Calculations on MnCuGa in P63/mmc with r²SCAN yield a cell volume per atom of 13.8 Å³ per atom.
With the RPA on formation and cohesion (on r2SCAN's orbitals), we obtain for sodium orthotellurate in P2$_{1}$/c, No. 14 a random-phase-approximation (RPA) formation energy of -1.68 eV/atom and a RPA cohesive energy of 3.45 eV/atom.
With r²SCAN, we obtain for lead fluorosilicate in R$\bar{3}$m, No. 166 a ΔH$_{f}$ of -3.15 eV/atom.
Calculations on AgCuZnSnTe$_{4}$ in I$\bar{4}$, No. 82 with r²SCAN yield a density ρ of 5.89 g/cm³, an energy above the lowest-energy combination of other phases of 11 meV/atom and a DOS at the Fermi level of 0.03 per eV per atom.
Calculations on Sc$_{3}$VO$_{6}$ in R$\bar{3}$, No. 148 with spin-polarised G0W0 from HSE06 (with r2SCAN+U's spin-orbit coupling added) yield an energy separation between spin-up and spin-down conduction band minima from one-shot GW on HSE06 with spin-orbit interaction of 0.96 eV, an E$_{g}$ (HSE06+G0W0+SOC) of 3.53 eV and an onset of unoccupied d states measured from E$_{C}$ (G0W0+SOC, HSE06 starting point) of 0.00 eV.
With r2SCAN+rVV10, we obtain for PbSc$_{3}$N$_{2}$ in P6$_{3}$/mmc, No. 194 a net spin moment of 0.00 μ_B/atom.
With r²SCAN, we obtain for rubidium pyroselenite in P1, No. 1 an ε$_{∞}$ (r2SCAN) of 2.55.
With HSE, we obtain for Sr$_{4}$FeIrO$_{8}$ in Cmmm, No. 65 a calculated smallest direct gap of 0.92 eV.
With r2SCAN+DMFT at 600 K with a fixed double counting, paramagnetic, we obtain for NaFe2GeN in Cmcm a gap in the paramagnetic DMFT spectral function of 0.0 eV, a largest equal-time local moment along one axis in DMFT of 1.97 μ_B and a largest persistent on-site moment along one axis in the paramagnetic DMFT solution of 0.83 μ_B.
With r²SCAN, we obtain for Cu3AsS4 in Pmn21 a B$_{0}$ of 82 GPa.
With r2SCAN+rVV10, we obtain for a Pb$_{2}$TeO$_{5}$(110) slab in C2/c, No. 15 an E$_{surf}$ of 0.63 J/m2.
With r²SCAN, we obtain for Li3 Ni8 Tm1 (01-12) in No. 160 (ISPIN = 1) an E$_{surf}$ of 1.72 J/m2.
With r²SCAN, we obtain for Hf$_{2}$CoCuSn$_{2}$ in P3m1, No. 156 a modulus of elasticity in shear of 72 GPa and a Young modulus of 182 GPa.
Calculations on a MnTi$_{2}$S$_{6}$(0001) slab in P$\bar{3}$m1, No. 164 with r²SCAN yield an E$_{surf}$ of 0.05 J/m2.
Calculations on Sc$_{7}$Ge$_{2}$Te$_{2}$ in C2/m, No. 12 with r²SCAN yield a density ρ of 4.86 g/cm³, an energy above the lowest-energy combination of other phases of 68 meV/atom, a cohesive energy of 4.57 eV/atom and a DOS at the Fermi level of 0.61 per eV per atom.
Calculations on La2NiGa in Amm2 with r²SCAN yield a ΔH$_{f}$ of -0.42 eV/atom.
Calculations on InSe$_{3}$ in P1, No. 1 with r2SCAN+rVV10 yield a calculated VBM–CBM gap of 0.90 eV.
Calculations on Sc3Se2 in Pnma with r²SCAN yield a ΔH$_{f}$ of -1.45 eV/atom.
Calculations on the (113) surface of SrCaPb6 in P4/mmm with r²SCAN yield an E$_{surf}$ of 0.50 J/m2.
Calculations on a CuAl2-type dichromium boride(112) slab (spin polarization neglected) with r²SCAN yield an E$_{surf}$ of 3.79 J/m2.
With r²SCAN, we obtain for β-NaFeO2-type lithium thiogallate a cell volume per atom of 20.1 Å³ per atom. As measured, it has a volume of 19.90 Å³/atom (diffraction).
Calculations on a Heusler Co$_{2}$NbAl(211) slab in Fm$\bar{3}$m, No. 225 with r2SCAN+rVV10 yield a work function Φ of 3.98 eV.
Calculations on NaH in Fm-3m with r²SCAN yield a net spin moment of 0.00 μ_B/atom.
With spin-polarised G0W0 from HSE06 (with r2SCAN+U's spin-orbit coupling added), we obtain for barium chromate(V) in C2, No. 5 an energy separation between spin-up and spin-down conduction band minima from one-shot GW on HSE06 with spin-orbit interaction of 0.58 eV, an E$_{g}$ (HSE06+G0W0+SOC) of 2.78 eV and an onset of unoccupied d states measured from E$_{C}$ (G0W0+SOC, HSE06 starting point) of 0.00 eV.
With r²SCAN, we obtain for Ge1 Si2 Sr2 Zn1 in P6$_{3}$/mmc, hexagonal a net spin moment of 0.00 μ_B/atom.
With HSE, we obtain for RbSrCl3 in R-3 a calculated smallest direct gap of 6.64 eV.
Calculations on an A15 Ti$_{3}$Au(210) slab with r²SCAN yield a work function Φ of 3.87 eV.
With HSE, we obtain for Ba3Ni6V2O8(AsO4)4 in P1 a calculated VBM–CBM gap of 4.45 eV.
With r2SCAN+rVV10, we obtain for a 2H-lead iodide(10$\bar{1}$3) slab an E$_{surf}$ of 0.21 J/m2.
With the RPA on the volume (on r2SCAN's orbitals), we obtain for LaCu4Al in Cmmm a RPA equilibrium volume of 16.42 Å³ per atom.
Calculations on Ti$_{2}$NbZn in I4/mmm, No. 139 with r²SCAN (remark: the magnetic order is undecided) yield a largest atom-resolved magnetic moment of 0.32 μ_B, a J$_{s}$ of 0.12 T, an abs((N_↑ − N_↓)/(N_↑ + N_↓)) at E$_{F}$ of 11 % and an E(lowest non-FM order) − E(FM) of 0.0 meV per magnetic atom.
With r²SCAN, we obtain for rock-salt rubidium iodide a ΔE (zinc blende − this structure) of 137 meV/atom.